First-principles data

Formula & Symmetry & System & Method & Remark & Theoretical bandgap energy [eV] & measured \\
\hline
PdAg$_{2}$ & Immm & at a pressure of 3 GPa & DFT-PBE & - & 0.00 & - \\
CaMg$_{2}$PBi & P3m1 & (11-20) biaxial strain, ε = +2.4% & GW (G0W0@LDA) & - & 0.71 & - \\
ordered In$_{0.5}$Ga$_{0.5}$Se & P3m1 & ε_[11-20] = -1.5%, uniaxial & HSE06@PBE & - & 1.08 & - \\
ordered InAl$_{0.5}$Ga$_{0.5}$O$_{3}$ & R3 & - & DFT-PBE & - & 2.09 & - \\
ordered GeS$_{0.25}$Se$_{0.5}$Te$_{0.25}$ & Pm & ε_[010] = +1%, uniaxial & HSE06@PBE & - & 0.85 & - \\
rhombohedral bismuth iron oxide & - & at a pressure of 10 GPa & DFT-PBE & - & 0.75 & - \\
TaCo$_{7}$ & P4/mmm & keeping the MnCo$_{7}$ lattice & DFT-PBEsol & - & 0.00 & - \\
Ba2HfTiO6 & Fm-3m & - & DFT-HSE06 & - & 3.84 & BaHf0.5Ti0.5O3 (alloy, amorphous): optical gap 4.6 eV (film, direct allowed transition fit, spectroscopic ellipsometry) \\
InNaO & P4/mmm & (001) biaxial strain, ε = +0.75% & revTPSS & - & 0.00 & - \\
WSSe & R3m & - & GFN1-xTB (tight binding) & doubtful: it relaxed to a cell whose proportions differ from the given one's by over 8% & 1.52 & WSSe (R3m): optical gap 1.77 eV (film, 1 layer, 295 K, micro-photoluminescence peak) \\
Hg2Zn2S3Se & P3m1 & - & RPBE & - & 0.00 & - \\
NbRu & P4/mmm & ε_[110] = +0.5%, uniaxial & WC & - & 0.00 & - \\
Mg$_{5}$ZnO$_{6}$ & P31m & - & PBE+D3 & - & 2.95 & - \\
ordered PbS$_{0.5}$Se$_{0.5}$ & - & freestanding sheet, uniaxially strained in-plane by -2%, normal to a shortest lattice vector & DFT-PBEsol & doubtful & 0.98 & - \\
ordered CdS$_{0.25}$Se$_{0.5}$Te$_{0.25}$ & Pm & - & DFT-HSE06 & - & 1.39 & - \\
ordered Sn$_{0.25}$Ge$_{0.75}$ & P-3m1 & (0001) biaxial strain, ε = -0.8% & DFT-HSE06 & doubtful: the step to a band edge, which was taken from another method's bands, may not hold here & 0.00 & - \\
ordered In$_{0.25}$Ga$_{0.25}$Al$_{0.5}$N & Cm & (001) biaxial strain, ε = -1% & HSE06@PBE & - & 2.94 & - \\
rock salt scandium(III) nitride & Fm-3m & - & PBE0 & doubtful: the step to a band edge, which was taken from another method's bands, may not hold here & 1.58 & band gap 0.9 eV \\
YSc5In2N8 & R3m & +3% uniaxial strain along [11-20] & DFT-r2SCAN & - & 0.98 & - \\
wurtzite ZnSe & P63mc & - & HSE06@PBE & - & 2.43 & band gap 2.8 eV (wurtzite, 0 K, direct) \\
ScSbSe$_{2}$Te & P2/m & - & DFT-HSE06 & - & 0.71 & - \\
NaBiHf$_{2}$O$_{6}$ & P4/mmm & at a pressure of 10 GPa & PBE0@PBE & - & 4.39 & - \\
YScTa$_{2}$O$_{8}$ & P2 & - & DFT (LDA) & - & 4.07 & - \\
Pt2NBr & P-4m2 & - & DFT-HSE06 & - & 0.00 & - \\
SrYPt$_{4}$C$_{4}$ & F222 & - & revPBE & - & 0.00 & - \\
β-divanadium pentoxide & P2$_{1}$/m & - & DFT-PBE & - & 1.49 & V2O5 (Pmmn): band gap 2.2 eV (indirect) \\
Os$_{4}$Cd$_{3}$Si$_{3}$ & C2/m & - & DFT-PBEsol & - & 0.00 & - \\
Al$_{3}$P$_{2}$As & P3m1 & keeping the Ga$_{3}$P$_{2}$As lattice & GW (G0W0@PBE) & - & 1.96 & - \\
carbon dioxide (CO$_{2}$) & Pccn & - & DFT-PBEsol & - & 5.77 & - \\
ordered Pt$_{2}$Ge$_{0.5}$Si$_{0.5}$ & P-6m2 & keeping the Ru$_{4}$GeSi lattice & DFT-PBE & - & 0.00 & - \\
ordered Mg$_{0.375}$Cd$_{0.125}$Zn$_{0.5}$O & Pm & at a pressure of 12 GPa & DFT-PBE & - & 1.58 & - \\
PtPdNi$_{2}$Ge$_{4}$ & Pm & (001) biaxial strain, ε = +2.4% & DFT-PBEsol & - & 0.00 & - \\